Simulation summary

Task: estimate the PBE result for CsCl-type NiSi.
Answer: bulk modulus B 172 GPa
In experiments on NiSi (Pnma), the bulk modulus is 165 GPa (powder, 300 K, synchrotron X-ray diffraction in a diamond anvil cell).

Task: estimate the LDA result for CrTaTe4 [#10] (+2% strain applied along the [010] axis).
Answer: magnetic moment 0.4 Bohr magnetons per atom

Q: What does PBEsol give for SnCdAu$_2$Se$_4$ [I$\bar{4}$2m]?
A: The crystal density is 7.213 g/cm3, the ⟨d$_{NN}$⟩ is 2.584 Å, the unit-cell parameter a is 6.027 Å, the c lattice constant is 11.93 Å and the average of the 4 shortest interatomic distances from the Au site is 2.566 Å.

Task: estimate the vdW-DF result for HfSTe [P$\bar{3}$m1] (on the lattice of MoSTe).
Answer: density of states within about 0.2 eV of the Fermi energy 0.886 states/eV per atom